Computed values

Task: estimate the PET-MAD-S 1.6 (machine-learned potential) result for cubic LaAlO<sub>3</sub> (+1.12% [001]/[110] shear strain) (remark: without LO-TO splitting).
Answer: maximum zone-center phonon frequency (no LO-TO splitting) 657 1/cm

Task: estimate the PBE result for wurtzite CuCl [P63mc] (remark: without LO-TO splitting).
Answer: maximum zone-center phonon frequency (no LO-TO splitting) 245 1/cm
In experiments on CuCl (F-43m), the highest zone-centre phonon is 173 cm⁻¹ (single crystal, 80 K, Raman).

Q: What does r2SCAN give for tetragonal RbK2Mn2F7 [I4/mmm, no. 139] (ε_biax = +0.5% in the (001) plane) (remark: not the ground state; without LO-TO splitting)?
A: The maximum zone-center phonon frequency (no LO-TO splitting) is 410 1/cm.

Task: estimate the PET-MAD-S 1.6+D3(BJ) (machine-learned potential) result for ordered Ti<sub>0.5</sub>Zr<sub>0.5</sub>S<sub>2</sub> [P3m1] (-0.75% strain applied along the [11-20] axis) (remark: without LO-TO splitting).
Answer: maximum zone-center phonon frequency (no LO-TO splitting) 384 1/cm

Q: What does PET-MAD-S 1.6 (machine-learned potential) give for AlCu [P-6m2] (+2% strain applied along the [1-100] axis) (remark: without LO-TO splitting)?
A: The maximum zone-center phonon frequency (no LO-TO splitting) is 312 1/cm.

Q: What does PET-OMat-S+D3(BJ) (machine-learned potential) give for ZnTiWO6 [Cm] (remark: without LO-TO splitting)?
A: The maximum zone-center phonon frequency (no LO-TO splitting) is 873 1/cm.

Q: What does PET-OMat-S (machine-learned potential) give for TaSi<sub>4</sub>C<sub>5</sub> [R3m] (remark: without LO-TO splitting)?
A: The maximum zone-center phonon frequency (no LO-TO splitting) is 852 1/cm.

Q: What does PET-OMat-S (machine-learned potential) give for CdHgSeTe [Pmm2] (remark: without LO-TO splitting)?
A: The maximum zone-center phonon frequency (no LO-TO splitting) is 156 1/cm.

Task: estimate the PBEsol result for AgZnH<sub>2</sub> [P4/mmm] (remark: without LO-TO splitting).
Answer: maximum zone-center phonon frequency (no LO-TO splitting) 1738 1/cm

Task: estimate the PET-OMAD-S (machine-learned potential) result for a sheet of NbSe2 (remark: without LO-TO splitting).
Answer: maximum zone-center phonon frequency (no LO-TO splitting) 300 1/cm

Task: estimate the LDA result for CdO [P4/nmm] (remark: without LO-TO splitting).
Answer: maximum zone-center phonon frequency (no LO-TO splitting) 455 1/cm
Experimentally, CdO (rocksalt, Fm-3m) has a highest zone-centre phonon of 262 cm⁻¹ (infrared measurements).

Task: estimate the PET-OMat-S (machine-learned potential) result for KYAu<sub>2</sub>Al<sub>2</sub> [Cm] (remark: without LO-TO splitting).
Answer: maximum zone-center phonon frequency (no LO-TO splitting) 308 1/cm